Simulation summary

In experiments on BaCuSeF (P4/nmm), the ionisation energy is 5.17 eV (film, XPS/UPS). Within r2SCAN+rVV10, the (102) surface of BaCuSeF (P4/nmm) is found to have an ionization energy of 3.2 eV.
Within DFT (r2SCAN), Ca3SbBO3 (11-28) (P6_3/mmc) is found to have an ionization energy of 3.7 eV.
Within DFT (r2SCAN), the (001) surface of RbNaO (P4/nmm) is found to have an ionization energy of 1.6 eV.
strontium zinc tantalate (01-12) (P-3m1) was studied in DFT (r2SCAN), where its ionization energy equals 5.8 eV.
Within DFT (r2SCAN), Ti2Sn3O10 (010) (Cmm2) is found to have an ionization energy of 7.8 eV.
BaY2Te4 (100) (Pnma) was studied in r2SCAN+rVV10, where its ionization energy equals 4.5 eV.
AgRu(SO4)2 (001) (C2/m) was studied in DFT (r2SCAN), where its ionization energy equals 5.0 eV.
Na2UTiO6 (001) (P2_1/c) was studied in DFT (r2SCAN), where its ionization energy equals 5.5 eV.
Within r2SCAN+rVV10, Rb3Mg2Br7 (001) (I4/mmm) is found to have an ionization energy of 5.9 eV.
Bi6O8S (0001) (R-3) was studied in DFT (r2SCAN), where its ionization energy equals 5.5 eV.
Within DFT (r2SCAN), La3NbO7 (101) (Cmcm) is found to have an ionization energy of 5.9 eV.
The (0001) surface of Sc18Mo2SeO36 (P-3) was studied in DFT (r2SCAN), where its ionization energy equals 7.0 eV.
Within r2SCAN+rVV10, beta-gallium oxide (100) is found to have an ionization energy of 7.3 eV.
Within DFT (r2SCAN), Ba5Ga4Se10 (110) (Fmm2) is found to have an ionization energy of 5.6 eV.
Within r2SCAN+rVV10, the (010) surface of Ag2ZnSiS4 (Pc) is found to have an ionization energy of 6.1 eV.
gadolinium borate (010) (C2/c) was studied in DFT (r2SCAN), where its ionization energy equals 6.2 eV.
Within DFT (r2SCAN), SrSiN2 (010) (Cmce) is found to have an ionization energy of 1.9 eV.
monoclinic zirconium molybdate (110) (C2/c) was studied in DFT (r2SCAN), where its ionization energy equals 9.2 eV.
Within DFT (r2SCAN), bismuth tantalate (010) (Pnna) is found to have an ionization energy of 5.6 eV.
CaLaMnNbO6 (010) (Pc) was studied in DFT (r2SCAN), where its ionization energy equals 4.5 eV.
chalcopyrite copper indium telluride (110) was studied in DFT (r2SCAN), where its ionization energy equals 4.8 eV.
CuMg2GaS4 (110) (Pmn2_1) was studied in DFT (r2SCAN), where its ionization energy equals 5.3 eV.
Within r2SCAN+D4, AlGeTe3 (0001) (P-31m) is found to have an ionization energy of 5.5 eV.
magnesium metagermanate ilmenite (0001) was studied in DFT (r2SCAN), where its ionization energy equals 5.8 eV.